Calculated properties

[vdW-DF-C09] MgCa₂S₃ (#164): theoretical bandgap = 2.42 eV
[DD-r²SCANH] ZnMgS₂ (#115), -1% biaxial strain in the (001) plane: theoretical lowest direct bandgap = 4.530 eV
[r²SCAN] copper(I) selenide (#224): atomic volume = 23.1 Å³ per atom; vs observed: Cu2Se (F-43m): volume = 16.60 Å³/atom (diffraction)
[r²SCAN] Cr3WSb8 (P422): formation enthalpy = 0.15 eV atom⁻¹
[GGA-PBEsol] PbCsBr₂Cl (#36): atomic volume = 35.6 Å³ per atom
[r²SCAN] AuLa₂CaBa (#123): formation enthalpy = -0.24 eV atom⁻¹
[r²SCAN] InAu₉Sb₂ (#164) (remark: without LO-TO splitting): top zone-centre optical mode = 141 cm^-1
[SevenNet-0+D3(BJ) (machine-learned potential)] LiZrRuSb (F-43m): atomic volume = 16.5 Å³ per atom
[HISS] CuHfSc₄ (#123), on the lattice of Sc4HfAg: DOS within ~0.2 eV of EF = 0.636 states/eV per atom
[DD-RSH-CAM] calcium magnesium oxide (#59), +2.4% biaxial strain in the (001) plane, other dimensions held: theoretical lowest direct bandgap = 7.127 eV
[GGA-PBEsol] Ca2SiGeO6 (Fm-3m): mean clamped-ion dielectric constant = 4.061, static refractive index n(0) averaged over directions = 2.015, optical anisotropy Δn (ne − no) = 0.000
[GGA-PBEsol] Al₂InNP₂ (#44): Voigt–Reuss–Hill shear modulus = 48.96 GPa, E_Hill = 126.2 GPa, Poisson's ratio from the Hill-averaged bulk and shear moduli = 0.289, HV (empirical estimate) = 7.392 GPa, longitudinal sound velocity vl (polycrystalline) = 6.659 km s⁻¹
[r²SCAN] MoW₃ (#129): theoretical density = 16.97 g/cc, average nearest-neighbor distance = 2.739 angstrom, a-axis length = 3.164 angstrom, c-axis lattice parameter = 12.66 angstrom, average distance from the W site to the atoms in its nearest-neighbour shell = 2.882 angstrom
[rVV10] PdGeS4 (P2/m) (remark: doubtful: the gap is so narrow that the bands may be crossed or inverted): theoretical bandgap = 0.14 eV
[GGA-PBEsol] Mo₄NbTa (#164): ab-plane ρ × λ = 7.290 10⁻¹⁶ Ω m², product of resistivity and electron mean free path along the c direction = 6.824 10⁻¹⁶ Ω m², Poisson's ratio from the Hill-averaged bulk and shear moduli = 0.322, longitudinal sound velocity vl (polycrystalline) = 5.837 km s⁻¹, polycrystalline transverse sound velocity = 2.991 km s⁻¹, Debye temperature ΘD from the average sound velocity = 396.1 K
[GGA-PBEsol] Mg₄Sb₅As₃ (#1): formation enthalpy = -0.13 eV atom⁻¹
[rev-vdW-DF2] AlSiS (R-3m), +0.75% biaxial strain in the (0001) plane: strain energy per atom = 1.092 meV atom⁻¹, avg. in-plane stress (+ = tension) = 1.071 GPa
[PET-OMat-S (machine-learned potential)] Hg₃CdTe₄ (#121), +2.25% shear strain between [001] and [110] (remark: without LO-TO splitting): top zone-centre optical mode = 136 cm^-1
[GGA-PBEsol] Pb2Sb2O4BrCl (Amm2), +0.8% uniaxial strain along [001]: atomic volume = 19.0 Å³ per atom
[GGA-PBEsol] AlPtCa (#129): DOS within ~0.2 eV of EF = 0.512 states/eV per atom, directionally averaged bare plasma frequency = 5.244 eV, ħω_p,ab = 6.090 eV, intraband plasma energy for polarisation parallel to the c axis = 2.883 eV, direction-averaged ρλ = 11.69 10⁻¹⁶ Ω m², ab-plane ρ × λ = 8.773 10⁻¹⁶ Ω m²
[GGA-PBEsol] AlCo₂Ge₂ (#164), -1% biaxial strain in the (0001) plane: theoretical bandgap = 0.00 eV
[TM] Mg₃SSe₂ (#71): theoretical lowest direct bandgap = 2.274 eV
[GGA-PBEsol] BeCaPH (#156): electron effective mass m* = 0.67 m0
[PET-OMAD-S (machine-learned potential)] Ti₃HfC₂N₂ (#139): formation enthalpy = -1.46 eV atom⁻¹